Computed values

We ran PBE+D3(BJ) on a sheet of In3GaTe2Se2 (space group Cm) (2 layers) and found that its calculated band-gap energy is 0.8 eV.
We ran DFT-LDA on TiSnS4 (110) (space group No. 74) (film thickness 7.5 Å) and found that its calculated band-gap energy is 0.5 eV.
In experiments on TiO2 (Pbcn), the band gap is 3.18 eV (powder, nanostructure, valence-loss EELS and UV-VIS diffuse reflectance). When columbite titanium(IV) oxide (001) (film thickness 4.9 Å) is calculated with LDA+U, the calculated band-gap energy is 2.7 eV.
We ran HSE06@PBE on a 2D form of ordered Sb2S2.5Se0.5 (space group No. 8) (2-layer-thick film) and found that its calculated band-gap energy is 0.7 eV.
In experiments on bulk PbSeO3 (P21/m), the band gap is 3.17 eV. When the (001) facet of molybdomenite (lead(II) selenite) (film thickness 6.4 Å) is calculated with DFT-LDA, the calculated band-gap energy is 3.6 eV.
We ran GGA-PBE on MnP-type molybdenum monoarsenide (001) (film thickness 9.6 Å) and found that its calculated band-gap energy is 0.0 eV.
When W0.5Mo0.5Se2 (monolayer, P63/mmc) is measured, the optical gap is 1.57 eV (monolayer, 300 K, photoluminescence). We ran HSE06@PBE on a 2D form of ordered W0.5Mo0.5Se2 (space group No. 59) (number of layers: 1) and found that its calculated band-gap energy is 2.1 eV.
When a 2D form of ordered GaTe0.5S0.5 (space group No. 160) (4-layer-thick film) is calculated with LDA+SOC, the calculated band-gap energy is 0.0 eV.
As measured, LiBaF3 (Pm-3m) has a band gap of 9.8 eV. We ran HSE06@PBE on LiBaF3 (barium lithium fluoride) (space group No. 221) and found that its calculated band-gap energy is 8.8 eV.
We ran PBE0@PBE on a sheet of In3Ga5Se8 (space group Cm) (2 layers) and found that its calculated band-gap energy is 2.5 eV.
When CdCrTe2 (010) (space group No. 160) (film thickness 8.9 Å) is calculated with GGA-PBE, the calculated band-gap energy is 0.0 eV.
In the lab, Hf0.5Ti0.5O2 (orthorhombic, Pbcn) shows an optical gap of 3.42 eV (nanostructure, nanocrystalline sputtered film, allowed indirect transition, optical transmission). We ran GGA-PBEsol on ordered Hf0.5Ti0.5O2 (001) (space group No. 13) (film thickness 10.2 Å) and found that its calculated band-gap energy is 2.8 eV.